Computed values

zinc-blende AlAs (F-43m), -4.5% biaxial strain in the (110) plane by DFT-PBEsol (remark: without LO-TO splitting) => maximum zone-center phonon frequency (no LO-TO splitting) 380 1/cm; vs observed: unstrained AlAs (zinc blende, F-43m): highest zone-centre phonon = 363 cm⁻¹ (Raman)
monoclinic Ge3Si3N8 (Cc, no. 9), +4.5% [010]/[001] shear strain by DFT (LDA) => computed direct band gap 3.370 eV
K2SrNiN6O12 (Fm-3), at 3 GPa by DFT-r2SCAN => maximum site-projected spin moment 1.455 μ_B
trigonal GaBaAgF6 (P312, no. 149) by DFT-PBEsol => computed direct band gap 2.639 eV
monoclinic Ag7LiO4 (C2/m, no. 12) by mBJ => electron band mass 0.86 mₑ
hexagonal Y4As2Se3 (P-6m2, no. 187) by MACE-MPA-0+D3(BJ) (machine-learned potential) => Hill-averaged shear modulus G_H 14.89 GPa, VRH Young's modulus 40.73 GPa, second-order elastic constant C11 78.83 GPa, second-order elastic constant C12 52.91 GPa, second-order elastic constant C13 26.30 GPa, second-order elastic constant C33 92.19 GPa
hexagonal ZnK6Te4 (P63mc, no. 186) by PET-OMat-S (machine-learned potential) => B_0 15 GPa
orthorhombic Al8Cu3Pt2Co3 (Pmm2, no. 25), +1.2% (001) biaxial strain by DFT-PBEsol => density of states N(E) averaged over approximately E_F ± 0.4 eV 0.382 states/eV per atom, spin polarization P close to the Fermi level 0.39 %, maximum site-projected spin moment 0.524 μ_B, total energy per atom referenced to zero strain 1.116 meV atom⁻¹, mean in-plane stress σ_∥ (positive = tensile) 1.366 GPa
CeGeO4 (I41/a) by SevenNet-0 (machine-learned potential) => volume 12 Å³/atom
orthorhombic PdNi2TaTi2Ge3 (Amm2, no. 38), -0.75% (001) biaxial strain by vdW-DF (remark: doubtful: the average over energy may be far from the value at the Fermi level itself, and can even change the other way) => density of states N(E) averaged over approximately E_F ± 0.2 eV 0.595 states/eV per atom
PbSnSbCl (R3m), +2% biaxial strain in the (0001) plane by DFT-r2SCAN => total energy per atom referenced to zero strain 4.004 meV atom⁻¹, mean in-plane stress σ_∥ (positive = tensile) 1.038 GPa
PdFe5 (P-6m2) by SevenNet-l3i5 (machine-learned potential) => Hill-averaged shear modulus G_H 50.82 GPa, VRH Young's modulus 138.2 GPa, second-order elastic constant C11 220.2 GPa, second-order elastic constant C12 143.3 GPa, second-order elastic constant C13 110.2 GPa, second-order elastic constant C33 312.6 GPa
rhombohedral Bi3CrPb4O13 (R3m, no. 160) by PBE+U => volume 16 Å³/atom
trigonal GaPtLiCl6 (P-31c, no. 163) by MACE-MPA-0 (machine-learned potential) (remark: without LO-TO splitting) => maximum zone-center phonon frequency (no LO-TO splitting) 260 1/cm
monoclinic FeNi (Cm, no. 8) by PET-OMat-S (machine-learned potential) => volume 11 Å³/atom; vs observed: FeNi (P4/mmm): volume = 11.49 Å³/atom (diffraction)
tetragonal Mn2LaNaO6 (P4/mmm, no. 123), -1.6% uniaxial deformation along [110] by DFT-PBEsol (remark: not the ground state) => volume 11 Å³/atom
PbTi2SiO8 (P3m1), at 3 GPa by DFT-r2SCAN => volume 23 Å³/atom
cubic barium tin oxide (Pm-3m, no. 221), -1% uniaxial deformation along [001] by DFT-PBEsol (remark: doubtful) => hole conductivity effective mass (directional harmonic mean) 0.967 mₑ
orthorhombic AuInO (Cmme, no. 67) by DFT-r2SCAN => density of states N(E) averaged over approximately E_F ± 0.4 eV 0.112 states/eV per atom
hexagonal VInTe2Se2 (P-6m2, no. 187) by optB88-vdW => density of states N(E) averaged over approximately E_F ± 0.2 eV 0.590 states/eV per atom, spin polarization P close to the Fermi level -4.42 %, maximum site-projected spin moment 1.319 μ_B
tantalum diselenide (TaSe2), atomically thin sheet, uniaxial ΔL/L_0 = -2% along the in-plane direction orthogonal to a shortest lattice vector by PET-MAD-S 1.6 (machine-learned potential) => lowest q = 0 optical phonon frequency ν_opt (minus sign if imaginary) 127.9 1/cm
Ge3Si5C5Sn3 (R3m), +4.5% biaxial strain in the (0001) plane by DFT-PBE => density of states N(E) averaged over approximately E_F ± 0.4 eV 0.092 states/eV per atom, total energy per atom referenced to zero strain 41.70 meV atom⁻¹, mean in-plane stress σ_∥ (positive = tensile) 8.508 GPa
hexagonal titania (TiO2) (P6222, no. 180) by GFN1-xTB (tight binding) => computed band-gap energy 3.1 eV; vs observed: TiO2 (anatase, I41/amd): band gap = 3.2 eV (bulk value)
tetragonal HfCeN2 (P4/mmm, no. 123) by DFT-PBEsol => calculated density 10.74 g cm⁻³, mean nearest-neighbor separation 2.369 angstrom, unit cell dimension a 3.363 angstrom, c 4.738 angstrom, average of the 6 shortest interatomic distances from the Ce site 2.375 angstrom